NbAsPCl₁₃ in Cmc2₁ / r2SCAN+rVV10 / electron density-of-states effective mass: 17 m₀ / Nc at 300 K: 1.7e+21 per cm³ / ΔE to next CB: 0.00 eV / effective hole mass: 6.2 m₀ / m*_DOS,h: 6.8 m₀ / effective density of states at the valence band edge at 300 K: 4.4e+20 per cm³
Re₇U₄Si₆ in Im3̄m / DFT (r2SCAN) / volume per atom: 16.4 Å3/atom [expt.: volume 16.36 Å³/atom (diffraction)]
GaFeSr₂O₅ in Cmc2₁ / r2SCAN+U / maximum spin moment within an atomic sphere: 3.79 μ_B / stabilization energy of the best altermagnetic state over the best competing magnetic state: -9.2 meV per magnetic atom
TlZnNd in P6₃/mmc / DFT (r2SCAN) / wavelength of the reflectance dip: 500 nm / reflectivity at the dip wavelength: 44 %
Pd₈CrV₂ in C2/m / DFT (r2SCAN) / maximum ρλ over the transport axes: 25.3 ×10⁻¹⁶ Ω m² / current spin polarisation P: 20 %
Ir₂SrGeSi in I4mm / DFT (r2SCAN) / formation energy from the elements: -0.85 eV atom⁻¹
Al₂Au₃Pd₃ in P6̄2m / DFT (r2SCAN) / PDOS(EF) of palladium 4d orbitals per eV per atom of Pd: 0.31 / PDOS(EF) of gold 5d orbitals per eV per atom of Au: 0.11 / PDOS(EF) of aluminum 3p orbitals per eV per atom of Al: 0.53
Al₅Ru in I4/mcm / DFT (r2SCAN) / principal component of the electric field gradient at the ruthenium site: 3.37 ×10²¹ V/m² / quadrupole asymmetry parameter for ruthenium: 0.00 / magnitude of the Ru quadrupole coupling constant: 37.5 MHz / maximum ruthenium nuclear quadrupole resonance (NQR) frequency: 11.3 MHz
Ti₄ON in I4₁md / DFT (r2SCAN) / C_abs/V of a small sphere in water (400–700 nm): 15 μm²/μm³ / C_abs/V of a small sphere in water (700–1350 nm): 5.8 μm²/μm³
PbMnP₂O₈ in C2/m / r2SCAN+U / effective mass of holes in the b direction: 1.6 m₀ / hole eff. mass (13° from [101̄]): 2.5 m₀ / hole eff. mass (9° from [101]): 22 m₀
C₆H₆N₄ in P2₁/c / r2SCAN+rVV10 shifted to the HSE06 gap / direct absorption onset at α = 1 μm⁻¹: 4.63 eV / calculated energy difference ΔE (absorption onset minus band gap): 0.02 eV / direct absorption onset at α = 10 μm⁻¹: 4.82 eV / optical absorption coefficient for vertical transitions at a wavelength of 589 nm: 0.00 per μm / ideal solar cell efficiency for a 0.5 μm thick absorber with direct absorption only: 0.0 %
CuCoSc₂C in P4/mmm / DFT (r2SCAN) / Drude plasma energy ħΩ_p: 2.87 eV / rms band velocity at the Fermi level: 4.05 ×10⁵ m/s / bulk resistivity × electron mean free path: 25.7 ×10⁻¹⁶ Ω m² / ħω_p,min: 2.77 eV / maximum plasma frequency: 2.93 eV / ρλ along the most favorable axis: 25.0 ×10⁻¹⁶ Ω m²
CsNaB2Cl8 in P-3 / r2SCAN+rVV10 / electron density-of-states effective mass: 4.0 m₀ / Nc at 300 K: 2e+20 per cm³ / ΔE to next CB: 0.00 eV / effective hole mass: 5.6 m₀ / m*_DOS,h: 7.4 m₀ / effective density of states at the valence band edge at 300 K: 5.1e+20 per cm³
Zr5Pd in Cmmm / DFT (r2SCAN) / density of states at the Fermi level: 1.09 per eV per atom
PuAc₃Rb₄O₈ in R3̄m / r2SCAN shifted to the HSE06 gap / calculated energy difference ΔE (absorption onset minus band gap): 0.32 eV / direct absorption onset at α = 10 μm⁻¹: 5.62 eV / optical absorption coefficient for vertical transitions at a wavelength of 589 nm: 0.00 per μm / ideal solar cell efficiency for a 0.5 μm thick absorber with direct absorption only: 11.4 %
La2Mo3O12 in P-421m / hybrid DFT (HSE06) / calculated direct band gap: 5.21 eV / calculated band gap with SOC: 5.20 eV [expt.: La2Mo3O12 (crystalline La2Mo3O12 with isolated MoO4 tetrahedra, C2/c): band gap 3.6 eV (powder, diffuse reflectance)]
SnTlHF₆ in P1 / r2SCAN shifted to the HSE06 gap / direct absorption onset at α = 1 μm⁻¹: 5.75 eV / calculated energy difference ΔE (absorption onset minus band gap): 0.25 eV / direct absorption onset at α = 10 μm⁻¹: 6.01 eV / optical absorption coefficient for vertical transitions at a wavelength of 589 nm: 0.00 per μm / ideal solar cell efficiency for a 0.5 μm thick absorber with direct absorption only: 0.0 %
Y3Zr3CuTe2 in P-62m / DFT (r2SCAN) / bulk modulus B: 79 GPa
Ag₂Cs₆O in P6₃mc / DFT (r2SCAN) / dNN(Cs–O): 2.84 Å / dNN(Cs–Ag): 4.01 Å
Zr3Pd4Bi2Sb2 in I-42m / DFT (r2SCAN) / CBM effective mass: 0.36 m₀
Ag₂RbPS₄ in I4̄2m / DFT (r2SCAN) / CBM effective mass: 0.27 m₀
ZrAuRbTe₃ in P2₁/m / r2SCAN+rVV10 / CBM effective mass: 0.57 m₀
MnSO₄F in C2/c / r2SCAN+U / AFM–PM transition temperature TN: 32 K / mean-field ordering temperature: 70 K / Weiss temperature θW: 25 K / spin-wave bandwidth: 17 meV / spin-wave velocity vsw (maximum): 2.6 km s⁻¹
AlSc₆As₂Se₃ in C2/m / DFT (r2SCAN) / Drude plasma energy ħΩ_p: 3.11 eV / rms band velocity at the Fermi level: 5.05 ×10⁵ m/s / bulk resistivity × electron mean free path: 26.6 ×10⁻¹⁶ Ω m² / ħω_p,min: 2.88 eV / maximum plasma frequency: 3.28 eV / ρλ along the most favorable axis: 23.8 ×10⁻¹⁶ Ω m²